First-principles data

[PBEsol] CdTe(1 1 0) slab, thickness t = 9.2 Å: specific surface energy = 0.27 J m-2
[MACE-MPA-0 (machine-learned potential)] rutile RuO₂(0 0 1) slab, thickness t = 4.6 Å: specific surface energy = 1.74 J m-2
[PBE0@PBE] orthorhombic Al₂BN₃ in Cmc2₁, #36: calculated energy gap = 6.66 eV
[PBE] rhombohedral PbRe₂O₆ in R3̄m, #166: lattice constant a = 10.61 Å, cell parameter along the c axis = 11.31 Å; vs measured: a = 10.37, c = 11.118 Å (rhombohedral phase I, 300 K, hexagonal setting, powder XRD)
[PBE] InBAsBi in R3m, (11-20) surface, 6.2 Å film: average nearest-neighbour interatomic distance = 2.283 Å, slab thickness between the outermost nuclei = 4.803 Å, shortest nearest-neighbor distance = 1.996 Å
[PBE] In2CTe in R3m, under -1% of biaxial strain in the (0001) plane (on the ordered crystal's own axes): lattice constant a = 3.973 Å, cell parameter along the c axis = 22.11 Å
[optB88-vdW] tetragonal Nb₅Se₄ in I4/m, #87, neutral Nb self-interstitial, 27-atom supercell, Nb-rich conditions (remark: doubtful: it includes the strain energy of another functional's geometry): defect formation enthalpy ΔHf = 3.56 eV
[PBEsol] AlB2-type LuB₂: V/N = 10.9 Å³ per atom; vs measured: volume 11.26 Å³/atom (diffraction)